DFT-PBEsol run on wurtzite aluminium antimonide (space group P63mc) finished: calculated bandgap = 0.99 eV [measured: AlSb (zincblende, F-43m): band gap 1.62 eV]
DFT-PBEsol run on α-cristobalite silicon(IV) oxide, +3.6% biaxial strain in the (001) plane finished: volume = 16.3 Å3/atom [measured: unstrained SiO2 (P41212): volume 14.27 Å³/atom (296 K, diffraction)]
r²SCAN+D3(BJ) run on SnHfS4 (space group P3m1), +2.25% shear strain between [1-100] and [11-20] finished: E(ε) − E(0) = 2.040 meV per atom, tangential stress = 1.266 GPa
MACE-MPA-0 (machine-learned potential) run on Hf3ZrO8 (space group P1), +1% biaxial strain in the (001) plane finished: volume = 11.6 Å3/atom
DFT (LDA) run on PbSnCs2I6 (space group P4/mmm) finished: CBM effective mass = 0.11 mₑ
PBE+D3(BJ) run on Na2H6SnS6, ultrathin sheet finished: CBM depth below vacuum = 2.79 eV
GW (G0W0@PBE) run on SnBaO2 (space group P4/nmm), on the lattice of PbSnO2 finished: calculated min. direct gap = 2.223 eV
GW (G0W0@PBE) run on ordered GaSe0.75S0.25 (space group P3m1) finished: calculated bandgap = 1.92 eV
vdW-DF-C09 run on AgNiCo2 (space group R3m) (remark: doubtful: it includes the strain energy of another functional's geometry) finished: E_form = 0.24 eV/atom
optB88-vdW run on Nb3HfO8 (space group Immm), at 3 GPa finished: calculated bandgap = 0.00 eV
DFT-PBE run on HfSiCSn (space group P3m1) (remark: doubtful: the cell's symmetry or starting geometry may have kept it from a lower structure) finished: volume = 19.0 Å3/atom
DFT (r2SCAN) run on Sc2Ge2Se5 (space group P-3m1) (remark: doubtful: it includes the strain energy of another functional's geometry) finished: E_form = -1.11 eV/atom
DFT-PBEsol run on SnO2 (space group P3121), -0.5% biaxial strain in the (10-10) plane finished: calculated min. direct gap = 1.760 eV [measured: unstrained SnO2 (tetragonal, P42/mnm): band gap 3.6 eV]
DFT-PBEsol run on Ru2BiLaO6 (space group R32), at 7.5 GPa finished: lattice constant a = 5.698 Å, unit-cell parameter c = 12.37 Å, mass density = 9.251 g/cm3, average nearest-neighbor distance = 2.072 Å, mean distance d_avg of the 6 nearest atoms from the Ru site = 2.012 Å
DFT-PBEsol run on ZnMg2O3 (space group C2/m), -3% biaxial strain in the (001) plane finished: maximum first-shell bond length around zinc = 2.189 Å, perpendicular strain ε_⊥ along the (001) normal = 2.300 %
MACE-MPA-0+D3(BJ) (machine-learned potential) run on anatase titanium(IV) oxide (space group I41/amd) finished: bulk modulus B_0 = 181 GPa [measured: bulk modulus 179 GPa (anatase, isothermal, high-pressure compression)]